DFT results

With PBE, we obtain for HfZrN2 [P4/mmm] an electronic density of states near the Fermi level (within about 0.2 eV) of 0.320 states/eV per atom and an avg. Fermi velocity v<sub>F</sub> of 9.809 10⁵ m/s.
Calculations on ordered Ga<sub>0.75</sub>Al<sub>0.25</sub>P [I-42m] with GFN1-xTB (tight binding) yield a V/N of 22 Å3/atom.
Calculations on Zr<sub>2</sub>NbCN<sub>2</sub> [P-3m1] with SevenNet-0 (machine-learned potential) yield an elastic constant C<sub>44</sub> of 126.5 GPa, a Voigt-Reuss-Hill Poisson ratio ν<sub>VRH</sub> of 0.338, an isotropic aggregate V<sub>P</sub> of 7.582 km s⁻¹, a S-wave velocity of the polycrystalline material of 3.748 km s⁻¹ and an elastic-constant Debye temperature T<sub>D</sub> of 544.7 K.
Calculations on PbSb2O6 [P-31m] with r²SCAN yield a V/N of 15 Å3/atom. In the lab, it shows a volume of 14.49 Å³/atom (diffraction).
Calculations on BaAlGe [P-6m2] with r²SCAN yield an elastic constant C<sub>13</sub> of 21.21 GPa, an elastic constant C<sub>33</sub> of 75.76 GPa, an elastic constant C<sub>44</sub> of 36.04 GPa, an orientationally averaged unscreened plasma frequency of 3.419 eV, a Drude plasma frequency for light polarized in the basal plane of 3.812 eV and a Drude ħω_p (c-axis component) of 2.449 eV.
Calculations on Zr<sub>2</sub>HfC<sub>3</sub> [P-3m1] with PBEsol yield a heat of formation of -1.0 eV atom⁻¹.
Calculations on CaGaGeH [P3m1] with PBEsol yield a cell length a of 4.102 angstrom, a unit cell dimension c of 4.659 angstrom, a mass density of 4.486 g cm⁻³ and a mean distance to the closest neighbouring atom of 2.078 angstrom. Measurements on it find a = 4.151, c = 4.8 Å (diffraction).
Calculations on LaHg<sub>2</sub> [P6/mmm] with r²SCAN yield a V/N of 27 Å3/atom. When it is measured, the volume is 25.83 Å³/atom (diffraction).